Simulation summary

We ran HSE06 on a slab model of the (110) surface of AlRu4Ta2Ti (thickness of about 9 Å, with substitution of the outermost Al by Ga) and found that its theoretical band gap is 0.00 eV.
We ran HSE06 on the (100) face of Ag2BaGaSn [P4/nmm] (4.7 Å thick film) and found that its theoretical band gap is 0.00 eV.
We ran PBEsol+D3(BJ) on BiCsNaTl [R3m] and found that its theoretical band gap is 0.29 eV.
We ran HSE06 on FePtSb2Zr2 [I-42d] and found that its theoretical band gap is 1.56 eV.
When the (001) face of AsTi [P2_13] (7.5 Å thick film) is calculated with HSE06, the theoretical band gap is 0.00 eV. As measured, bulk AsTi (P63/mmc) has a band gap of 0 eV (metallic, no gap).
We ran mBEEF on a slab model of the (110) surface of GaY3Zn2 (thickness of about 8 Å, with substitution of the outermost Ga by In) and found that its theoretical band gap is 0.00 eV.
We ran HSE06 on Ag2Cr2MnS6 [C2/m] and found that its theoretical band gap is 0.77 eV.
We ran HSE06 on Ge3Se12SiSn2 [P1] and found that its theoretical band gap is 2.17 eV.
When the (11-20) face of C2HfTi2 [R-3m] (4.7 Å thick film) is calculated with HSE06, the theoretical band gap is 0.00 eV.
When the (001) face of Au3LaSr [Cmcm] (9.1 Å thick film) is calculated with HSEsol, the theoretical band gap is 0.00 eV.
We ran HISS+SOC on the (110) face of AuCa2Pd [Fm-3m] (10.0 Å thick film) and found that its theoretical band gap is 0.00 eV.
When P4V [C2/c] is calculated with PBEsol+DMFT, the theoretical band gap is 0.00 eV.
When GeHgO3 [R-3c] is calculated with TM (remark: doubtful: the gap is so narrow that the bands may be crossed or inverted), the theoretical band gap is 0.09 eV.
When the (101) surface of Ti2Ru3Ga [P4/mmm] (11.5 Å film) is calculated with vdW-DF-C09, the theoretical band gap is 0.00 eV.
When the (10-11) face of Pt2Sn3 [R-3c] (11.1 Å thick film) is calculated with r2SCAN+SOC, the theoretical band gap is 0.00 eV.
When the (11-20) face of AlCu3 [P3m1] (6.6 Å thick film) is calculated with HSE06, the theoretical band gap is 0.00 eV.
We ran PBEsol on AlTa8 [C2/m] and found that its theoretical band gap is 0.00 eV.
We ran HSE06 on S3SeSnW [Imm2] and found that its theoretical band gap is 0.00 eV.
When the (100) face of Ir2P2Y [P4/nmm] (4.1 Å thick film) is calculated with HISS, the theoretical band gap is 0.00 eV.
We ran HSE06 on ScAuAgGa [F-43m] and found that its theoretical band gap is 0.00 eV.
When ordered Fe6GaSi0.5Ge0.5 [I4/mmm] is calculated with PBEsol+DMFT, the theoretical band gap is 0.00 eV.
We ran HSE06 on ordered RhPSe0.75S0.25 [R3] and found that its theoretical band gap is 1.98 eV.
When ordered Hf0.5Ti0.5S2 [C2/m] is calculated with SCAN+rVV10, the theoretical band gap is 0.60 eV.
We ran HSE06 on the (10-10) surface of BaZrPd2Sb2 [P-3m1] (11.8 Å film) and found that its theoretical band gap is 0.00 eV.
We ran r2SCAN on the (001) surface of Ba2InO4 [I4/mmm] (13.1 Å film) and found that its theoretical band gap is 0.00 eV.
When the (010) face of ordered Mg0.2Cd0.4Zn0.4S [Cm] (7.9 Å thick film) is calculated with GAM, the theoretical band gap is 2.54 eV.
We ran HSE06 on the (10-11) face of As2O6Ra [P-31m] (13.9 Å thick film) and found that its theoretical band gap is 4.89 eV.
When the (001) face of Ru6Ta5Zr [P2/m] (20.4 Å thick film) is calculated with HSE06, the theoretical band gap is 0.00 eV.
We ran r2SCAN+D4 on S2Sb [C2/m] and found that its theoretical band gap is 1.42 eV.
We ran HISS on the (110) face of AuBa2Cu [Amm2] (9.7 Å thick film) and found that its theoretical band gap is 0.00 eV.
We ran PBEsol on AgGaMg2S2Se2 [Fmm2] and found that its theoretical band gap is 1.70 eV.
We ran HSE06 on La4PtNiPd2 [Pmm2] and found that its theoretical band gap is 0.00 eV.